GFN1-xTB (tight binding) gives CSi<sub>11</sub> [Pmm2] (remark: doubtful: the gap is so narrow that the bands may be crossed or inverted) a calculated direct band gap of 0.065 eV.
mBJ gives 2H-gallium arsenide (-0.75% isotropic strain within the (0001) plane) a calculated direct band gap of 1.482 eV. In the lab, unstrained GaAs (F-43m) shows a band gap of 1.43 eV (bulk).
PBEsol+U predicts that GeTiO4 [P-421m] (+1.6% biaxial strain in the (001) plane) has a calculated direct band gap of 1.839 eV.
DFT-r2SCAN predicts that ordered AlSeCl<sub>0.5</sub>Br<sub>0.5</sub> [Pmm2] has a calculated direct band gap of 1.872 eV.
HSE06@PBE gives Na<sub>2</sub>Li<sub>2</sub>OSe [R3m] (at a pressure of 6 GPa) a calculated direct band gap of 2.918 eV.
rev-vdW-DF2 predicts that hexagonal boron nitride (-3% axial strain along [1-100] at fixed cross-section) (remark: doubtful: the cell may not be fully relaxed) has a calculated direct band gap of 3.645 eV. Measurements on BN (hexagonal layered, P63/mmc) find a smallest direct gap of 6.36 eV (film, 300 K, photocurrent excitation spectroscopy).
HSE06@PBE predicts that ordered Zr<sub>0.75</sub>Hf<sub>0.25</sub>O<sub>2</sub> [Amm2] (under uniaxial strain of -3% in the [100] direction) has a calculated direct band gap of 6.163 eV.
HSE06@PBE gives K<sub>3</sub>Ta<sub>2</sub>NbO<sub>9</sub> [P4/mmm] (+2% isotropic strain within the (110) plane) a calculated direct band gap of 3.993 eV.